Simulation summary

According to DFT (r2SCAN), FeZr2 (space group I4/mcm, #140) (remark: without LO-TO splitting) has a top zone-centre optical mode of 253 1/cm.

At the SevenNet-l3i5 (machine-learned potential) level, CuPtNb2 (space group P4/mmm, #123) (remark: without LO-TO splitting) shows a top zone-centre optical mode of 238 1/cm.

At the MACE-MPA-0 (machine-learned potential) level, Bi2Sb (space group C2/m, #12) (remark: without LO-TO splitting) shows a top zone-centre optical mode of 131 1/cm.

At the DFT (PBEsol) level, LaAgO2 (space group R-3m, #166) (on the lattice of NaLaO2) (remark: without LO-TO splitting) shows a top zone-centre optical mode of 399 1/cm.

At the MACE-MPA-0 (machine-learned potential) level, Al6ZnAgHf4 (space group C2/m, #12) (remark: without LO-TO splitting) shows a top zone-centre optical mode of 416 1/cm.

At the PBE+D3(BJ) level, 3R-molybdenum disulphide (space group R3m, #160) (+0.5% biaxial strain in the (0001) plane) (remark: without LO-TO splitting) shows a top zone-centre optical mode of 461 1/cm. As measured, unstrained MoS2 (P63/mmc) has a highest zone-centre phonon of 470 cm⁻¹ (300 K, infrared reflectivity).

At the DFT (PBEsol) level, Al2NbTi (space group Pmmm, #47) (remark: without LO-TO splitting) shows a top zone-centre optical mode of 319 1/cm.

At the PET-OMat-S (machine-learned potential) level, Al6Ti2Ta (space group C222, #21) (remark: without LO-TO splitting) shows a top zone-centre optical mode of 335 1/cm.

According to MACE-MPA-0 (machine-learned potential), ZrSi6C7 (space group R3m, #160) (remark: without LO-TO splitting) has a top zone-centre optical mode of 853 1/cm.

According to SevenNet-0 (machine-learned potential), GaAgCaSb2 (space group P3m1, #156) (remark: without LO-TO splitting) has a top zone-centre optical mode of 149 1/cm.

At the SevenNet-l3i5 (machine-learned potential) level, NiCuIrRu (space group P4mm, #99) (remark: without LO-TO splitting) shows a top zone-centre optical mode of 314 1/cm.

At the DFT-LDA level, hcp vanadium (remark: without LO-TO splitting) shows a top zone-centre optical mode of 341 1/cm.

At the DFT (PBEsol) level, 15R-silicon carbide (space group R3m, #160) (+2.4% biaxial strain in the (0001) plane, other dimensions held) (remark: without LO-TO splitting) shows a top zone-centre optical mode of 892 1/cm. As measured, unstrained SiC (15R, R3m) has a highest zone-centre phonon of 965 cm⁻¹ (Raman).

According to CHGNet 0.3.0 (machine-learned potential), rock-salt InN (space group Fm-3m) (on the lattice of ScN) (remark: without LO-TO splitting) has a top zone-centre optical mode of 297 1/cm. Experimentally, InN (F-43m) has a highest zone-centre phonon of 457 cm⁻¹ (film, Raman scattering).

According to DFT-LDA, InTe (indium monotelluride) (space group P63/mmc, #194) (remark: without LO-TO splitting) has a top zone-centre optical mode of 215 1/cm.

At the PET-OMAD-S (machine-learned potential) level, SnGe (space group C2/m, #12) (+1.5% biaxial strain in the (001) plane) (remark: without LO-TO splitting) shows a top zone-centre optical mode of 155 1/cm.